Computed values

Formula & Space group & System & Functional & Remark & Result & expt. \\
\hline
monoclinic Cr$_{3}$KO$_{8}$ & C2/m & +2% uniaxial strain along [001] & CHGNet 0.3.0 (machine-learned potential) & - & mean atomic volume 16.1 Å³/atom & unstrained Cr3KO8 (C2/m): volume = 14.85 Å³/atom (diffraction) \\
orthorhombic Hf$_{2}$NbSi$_{4}$Ti & Pmmm & - & DFT (PBE) & doubtful: it includes the strain energy of another functional's geometry & heat of formation -0.43 eV per atom & - \\
monoclinic CN$_{7}$Zr$_{8}$ & C2/m & +3.6% uniaxial strain along [100] & DFT (PBE) & - & largest Zr–ligand distance in the first coordination shell 2.365 angstrom; ⟨ε$_{⊥}$⟩ -0.889 % & - \\
orthorhombic BCIn$_{2}$W$_{2}$ & Amm2 & - & DFT (PBEsol) & - & computed VBM–CBM gap 0.00 eV & - \\